Simulation summary

wurtzite InN [P63mc] was studied in HSE06+D3 (remark: without LO-TO splitting), where its highest phonon wavenumber at q = 0 (without LO–TO splitting) equals 609 cm⁻¹. Experimentally, InN (F-43m) has a highest zone-centre phonon of 457 cm⁻¹ (film, Raman scattering).
Within r2SCANh, NaNO₂ [Imm2, #44] (remark: without LO-TO splitting) is found to have a highest phonon wavenumber at q = 0 (without LO–TO splitting) of 1404 cm⁻¹. Measurements on it find a highest zone-centre phonon of 1320 cm⁻¹ (ferroelectric, 298 K, A1 internal mode nu1, only TO modes listed).